Computed values

| Crystal | Space group | Case | Functional | Remark | Result | experimental value |
|---|---|---|---|---|---|---|
| Nb5C6 | P63/mcm | - | SevenNet-l3i5 (machine-learned potential) | - | G_Hill 108.0 GPa; Hill Young's modulus E_H 278.9 GPa; stiffness matrix element C11 357.0 GPa; stiffness matrix element C12 146.4 GPa; stiffness matrix element C13 154.6 GPa; stiffness matrix element C33 373.3 GPa | - |
| Bi2VSbO8 | I-4 | - | PET-OMAD-S (machine-learned potential) | without LO-TO splitting | highest optical phonon frequency at Γ 757 1/cm | - |
| Ga3ScO6 (gallium scandium oxide) | #146 | - | DFT (PBEsol) | doubtful | m_h* (harmonic average over directions) 1.820 m₀ | - |
| Al | - | - | SCAN | - | cell volume per atom 16.1 Å³ per atom | volume 16.41 Å³/atom (diffraction) |
| brownmillerite Sr2In2O5 | Ima2 | -0.8% uniaxial strain along [100] | DFT (PBE) | - | electron band mass 0.28 m₀ | - |
| N4 Si2 Zr1 | #6 | uniaxial ε_[010] = -3.6%, ε_⊥ = 0 | DFT-LDA | doubtful | m_h* (harmonic average over directions) 1.318 m₀ | - |
| Ga3 P1 Sb2 | #119 | - | PET-MAD-S 1.6 (machine-learned potential) | - | cell volume per atom 25.8 Å³ per atom | - |
| Fe-Co-Cu compound Fe2Co3Cu3 | #115 | - | EAM (force field) | - | G_Hill 49.84 GPa; Hill Young's modulus E_H 132.4 GPa; stiffness matrix element C11 156.6 GPa; stiffness matrix element C12 113.1 GPa; stiffness matrix element C13 115.7 GPa; stiffness matrix element C33 154.4 GPa | - |
| ordered Cd0.5Zn0.5SnO3 | #146 | - | DFT (PBE) | - | a-axis length 5.478 Å; unit-cell edge length c 14.70 Å; ρ_calc 6.665 g/cm³; nearest-neighbor distance averaged over all atoms 2.088 Å; shortest O–neighbor distance in the first coordination shell 2.063 Å; maximum distance from O to its first-shell neighbors 2.369 Å | - |
| ZrNbC2 (zirconium niobium carbide) | #123 | - | PET-MAD-S 1.6 (machine-learned potential) | - | G_Hill 169.4 GPa; Hill Young's modulus E_H 414.2 GPa; stiffness matrix element C11 466.1 GPa; stiffness matrix element C12 181.4 GPa; stiffness matrix element C13 96.23 GPa; stiffness matrix element C33 555.9 GPa | Zr0.5Nb0.5C (alloy, Fm-3m): Young's modulus 451 GPa (before irradiation) |
| Na4Cr3Mn3O12 | F222 | - | r2SCAN meta-GGA | - | net spin moment 0.86 μB per atom | - |
| cotunnite (PbCl2) | #62 | - | r2SCAN meta-GGA | doubtful: the result may have an error that comes from the set-up or the analysis | electron band mass 0.77 m₀ | - |
| ZrSeTe | P-6m2 | - | revPBE | doubtful: it includes the strain energy of another functional's geometry | formation enthalpy -0.95 eV per atom | - |
| C1 Hf1 Sn1 W1 | #160 | - | DFT (PBEsol) | - | formation enthalpy -0.32 eV per atom | - |
| Ru-Co-Sn-Al compound RuCoSnAl | #99 | -2% isotropic strain within the (001) plane | DFT (PBE) | - | N(E) within ~0.2 eV of E_F 0.419 states/eV per atom; spin polarisation of the electronic states near the Fermi level 20.97 %; largest local spin magnetic moment μ_spin 0.500 μB; strain energy 11.36 meV atom⁻¹; average in-plane stress (tensile positive) -5.828 GPa | - |
| ordered SnS0.5Se0.5 | #31 | - | DFT-LDA | - | computed E_gap 0.48 eV | - |
| ordered Ga0.5Al0.5BN2 | #38 | -1% [100] uniaxial strain | HSE06@PBE | - | computed E_gap 4.28 eV | - |
| PrFe3Ni | Pnma | - | DFT (PBE) | 4f levels left out | computed lowest unoccupied minus highest occupied band energy on the Brillouin-zone sampling grid (can exceed the band gap, 0 if smaller than 0.1 eV) 0.00 eV | - |
| LuTaO4 | Cmmm | - | DFT (PBEsol) | - | computed direct band gap 2.666 eV | - |
| CoMgAl4O8 (cobalt magnesium aluminum oxide) | #216 | - | DFT (PBEsol) | - | cell volume per atom 9.5 Å³ per atom | - |
| MgTe | Fm-3m | started as P3221 | DFT-LDA | - | incompressibility 53 GPa | - |
| O4 Sb4 Se1 Te1 | #12 | - | DFT (PBE) | doubtful: the gap is so narrow that the bands may be crossed or inverted | computed direct band gap 0.167 eV | - |
| MgSnP2 | P3m1 | - | DFT (PBE) | - | frequency of the lowest Γ-point optical mode (negative values denote imaginary frequencies) 65.76 1/cm | - |
| Bi1 Fe1 La1 O6 Sc1 | #146 | +1.5% [0001] uniaxial strain | r2SCAN meta-GGA | not the ground state | a-axis length 5.668 Å; unit-cell edge length c 14.08 Å; ρ_calc 6.926 g/cm³; nearest-neighbor distance averaged over all atoms 2.082 Å; shortest Sc–neighbor distance in the first coordination shell 2.077 Å; maximum distance from Sc to its first-shell neighbors 2.122 Å | - |